Computed values

## ordered HgGaSe$_{1.5}$Te$_{0.5}$ (R3m, #160), constrained to the In$_2$Ga$_2$Se$_3$Te lattice
r²SCAN+D3(BJ) results
density of states within about 0.2 eV of the Fermi level: 0.340 states/eV per atom

## LaSr$_4$ (R-3m, #166)
AM05 results
formation energy: 0.05 eV per atom

## ordered Hf$_{0.5}$Ti$_{0.5}$WO$_4$ (Cmmm, #65)
PET-OMAD-S (machine-learned potential) results
volume: 11.3 Å³ per atom

## Sr$_2$Zn$_3$ (P-3m1, #164)
DFT-r2SCAN results
formation energy: -0.20 eV per atom

## AgBC4N4 (P-43m)
DFT (LDA) results
calculated smallest direct gap: 4.340 eV

## GdCuMnGe$_2$ (I-4m2, #119)
DFT-PBEsol results
transverse speed of sound in a polycrystal: 2.625 km/s
elastic Debye temperature: 339.4 K

## HgCPN (P2$_1$/m, #11)
rVV10 results
hole mass (harmonic mean over directions): 1.071 m_e
shear modulus (Hill average): 7.15 GPa
Young's modulus (Hill average): 19.12 GPa
highest zone-centre vibration of the computed cell: 2071 cm⁻¹
Poisson's ratio (Hill average): 0.336
longitudinal speed of sound in a polycrystal: 2.380 km/s

## Ba2SeS2 (C2/m)
DFT-PBEsol results
volume: 29.9 Å³ per atom

## 1T-NbTe$_2$, 1 GPa
r²SCAN+D3(BJ) results
remark: without LO-TO splitting
highest zone-center phonon frequency: 267 cm⁻¹
expt.: NbTe2 (monoclinic distorted 1T, C2/m) at ambient pressure: highest zone-centre phonon = 254.1 cm⁻¹ (Raman spectroscopy)

## HfV2C3 (P-3m1)
DFT-r2SCAN results
resistivity from phonons at 300 K (in the basal plane): 88.92 μΩ cm
resistivity from phonons at 300 K (along c): 76.25 μΩ cm
electron-phonon coupling constant λ: 1.046
electrons' mean free path at 300 K: 3.021 nm

## YIr (P63/mmc)
DFT-HSE06 results
remark: doubtful: it relaxed to a cell whose proportions differ from the given one's by over 8%
lowest optical phonon at the zone centre (negative if imaginary): 72.29 cm⁻¹

## Mo (Fddd, #70)
PBEsol+SOC results
density of states within about 0.2 eV of the Fermi level: 0.759 states/eV per atom
mean Fermi velocity: 4.903 10⁵ m/s